When the (010) surface of Ti3In2Se6 in C2/m (10.6 Å film) is calculated with PBEsol, the work function is 4.3 eV.
When a (100)-oriented surface of NbTa2 in I4/mmm, no. 139 (9.8 Å film) is calculated with r²SCAN, the mean distance to the nearest neighbour is 2.778 Å, the distance between the film's outermost nuclei is 8.009 Å and the shortest distance between two atoms is 2.731 Å.
We ran r²SCAN on the (11-20) surface of Zr3MoAl2N2 in P3m1 (6.4 Å film) and found that its surface energy is 1.8 J/m².
We ran r2SCAN+rVV10 on Fe_Sn in IrSn in P-3m1, no. 164 (1 in 18) and found that its density of states within about 0.4 eV of the Fermi level is 0.428 states/eV per atom, its spin polarisation near the Fermi level is -3.90 % and its largest spin moment on one atom is 3.500 μB.
We ran r²SCAN on Al4Cr3 in I4/mmm, no. 139 and found that its density of states within about 0.4 eV of the Fermi level is 0.392 states/eV per atom, its spin polarisation near the Fermi level is -17.44 % and its largest spin moment on one atom is 2.198 μB.
We ran HSE06 on Te substituting for B in VB2 in P-3m1 (1 in 36) and found that its density of states within about 0.4 eV of the Fermi level is 0.319 states/eV per atom.
We ran r²SCAN on NpCuPO in P4/nmm and found that its volume is 15 Å³ per atom. As measured, it has a volume of 14.57 Å³/atom (100 K, diffraction).
We ran WC on bismuth oxyselenide (Bi2O2Se) in I4/mmm, no. 139 and found that its calculated widest gap near the Fermi level is 0.368 eV and its calculated gap between filled and empty levels is 0.368 eV.
When a 2D sheet of AtFPb in P4/nmm, no. 129 (1 layer) is calculated with r2SCAN+rVV10, the formation energy is -1.7 eV per atom.
When a (110)-oriented surface of In4MgSr5 in P4/mmm, no. 123 (11.4 Å film) is calculated with HSE12s (remark: doubtful: it includes the strain energy of another functional's geometry), the surface energy is 0.5 J/m².
We ran AM05 on a (100)-oriented surface of Co3Mn4Rh in I4/mmm, no. 139 (4.0 Å film) and found that its calculated band gap is 0.0 eV.
When a (101)-oriented surface of Al2CuSc3 in P4/mmm, no. 123 (12.3 Å film) is calculated with HSE06, the calculated band gap is 0.0 eV.
We ran r²SCAN on Al4As5In4Sb3 in Cm, no. 8 and found that its calculated widest gap near the Fermi level is 0.425 eV and its calculated gap between filled and empty levels is 0.425 eV.
We ran BEEF-vdW on Al8Rh3Ru in Immm, no. 71 (remark: doubtful: the cell and its end members may not have kept one structure) and found that its energy of mixing from RuAl2 and RhAl2 in the I4/mmm structure is 15.13 meV/atom.
When Ag_Cd in chalcopyrite cadmium tin phosphide (1 in 8) is calculated with r²SCAN, the lattice constant a is 5.896 Å, the lattice constant c is 11.65 Å, the mean distance from the doped site to its 4 nearest neighbours is 2.494 Å and the change in volume per atom is -0.791 %.
We ran M06-SX on K3Nb2O9Ta in Pm, no. 6 and found that its calculated widest gap near the Fermi level is 3.955 eV and its calculated gap between filled and empty levels is 3.955 eV.
We ran LAK on S4Ta3 in P63/m, no. 176 (remark: doubtful: it includes the strain energy of another functional's geometry) and found that its formation energy is -1.1 eV per atom.
When Cu_Ni (site 2 of 2) in CoNi6Ti in P4/mmm, no. 123 (1 in 24) is calculated with vdW-DF-C09 (remark: doubtful: it includes the strain energy of another functional's geometry), the substitution energy is 0.4 eV.
We ran r²SCAN on the (10-10) surface of Cd3SSe2 in P63mc (7.3 Å film) and found that its calculated smallest direct gap is 1.762 eV.
We ran r²SCAN on Li_Ag (next to 9 Ag and 1 Sc) in Ag5Sc in P4/mmm, no. 123 (1 in 20) and found that its density of states within about 0.4 eV of the Fermi level is 0.415 states/eV per atom.
When a neutral Rh vacancy in Hf3Rh2NiGa3 in P31m (27-atom cell) is calculated with r2SCAN+SOC, the density of states within about 0.4 eV of the Fermi level is 0.494 states/eV per atom.
We ran HSEsol on a (0001)-oriented slab of La2PPd6 (about 11 Å thick (on the ordered crystal's own axes), with Pt for the outermost Pd) and found that its calculated band gap is 0.0 eV.
We ran rev-vdW-DF2 on F2O6P2Te in P-3, no. 147 and found that its formation energy is -2.0 eV per atom.
We ran PBEsol on a neutral Ga vacancy (site 3 of 3) in In5Ga3P4As4 in Cm (32-atom cell, from the pure elements) (remark: doubtful) and found that its formation energy is 3.4 eV.